Zn4GeSiO8 (space group I-4), neutral O interstitial, 42-atom cell, from the pure elements | DFT-LDA (remark: doubtful: it includes the strain energy of another functional's geometry) | energy of formation 1.01 eV
cubic ordered Sn0.375Si0.125Ge0.5 (space group P-43m), neutral Si antisite on the Sn site, 32-atom cell, μ_i = μ_i(pure element) | rev-vdW-DF2 (remark: doubtful: it includes the strain energy of another functional's geometry) | energy of formation 0.07 eV
hexagonal BN (boron nitride) (space group P-6m2), free-standing 2D crystal, 3-layer-thick film | HSE06@PBE | theoretical minimum direct energy gap 5.929 eV; vs lab value: BN (hexagonal (h-BN), P63/mmc): smallest direct gap = 6.4 eV (film, 300 K, photocurrent spectroscopy)
monoclinic La3Al11 (space group C2/m), neutral Al vacancy (10-fold site), 28 atoms/cell | DFT (PBEsol) | mean density of states in a window of roughly ±0.4 eV centred on E_F 0.367 states/eV per atom
Ti2NBr (space group P-6m2), F substituting for N, under -1% of biaxial strain in the (0001) plane (on the ordered crystal's own axes), 1 in 9 | r2SCAN meta-GGA | energy of substitution -0.17 eV
vacancy-ordered double perovskite dicesium tin hexaiodide | r2SCAN meta-GGA | theoretical width of the largest electronic gap close to E_F 2.327 eV | theoretical occupied-unoccupied gap 0.463 eV
hcp metallic silver(0001) surface, 7.2 Å thick film | r2SCAN meta-GGA (remark: doubtful) | mean density of states in a window of roughly ±0.2 eV centred on E_F 0.292 states/eV per atom
rhombohedral In2Ga2AlAs5 (space group R3m) | r2SCAN meta-GGA (remark: doubtful: the gap is so narrow that the bands may be inverted) | CBM effective mass 0.03 m0
orthorhombic TaMoS4 (space group Pmmn), free-standing 2D crystal, 1L nanosheet | PBE+D3(BJ) | enthalpy of formation -0.97 eV/atom
2H-carborundum(10-10) surface (space group P63mc), d_slab = 10.7 Å, hydrogen termination | DFT (PBEsol) | E_vac − E_CBM 2.36 eV
cubic Ta (elemental tantalum) (space group Im-3m), (110) surface plane, 9.3 Å thick film | DFT (PBEsol) | vacuum work function 4.91 eV; vs lab value: work function = 4.8 eV (single crystal, (110) face, linear temperature fit extrapolated to 0 K, thermionic emission)
hexagonal Zr2AlN (space group P63/mmc), Hf-for-Zr substitution, 25% Hf-doped | WC | mean density of states in a window of roughly ±0.4 eV centred on E_F 0.366 states/eV per atom
orthorhombic ruthenium diboride, Co-for-Ru substitution, 1 in every 8 substituted | DFT (PBEsol) | mean density of states in a window of roughly ±0.4 eV centred on E_F 0.305 states/eV per atom
monoclinic ordered Ge0.3Si0.7 (space group Cm) | rev-vdW-DF2 | theoretical width of the largest electronic gap close to E_F 0.518 eV | theoretical occupied-unoccupied gap 0.518 eV; vs lab value: Ge0.3Si0.7 (alloy, amorphous): optical gap = 1.55 eV (film, hydrogenated (a-Si1-xGex:H), glow discharge)
zinc-blende magnesium telluride(110) surface, 6.9 Å thick film | HSE06 hybrid DFT | theoretical minimum direct energy gap 3.125 eV; vs lab value: bulk MgTe (zincblende, F-43m): band gap = 3.4 eV (direct, low temperature)
monoclinic Cd2ZnS3(100) surface (space group C2), 6.0 Å thick film | DFT (PBEsol) | E_vac − E_CBM 4.04 eV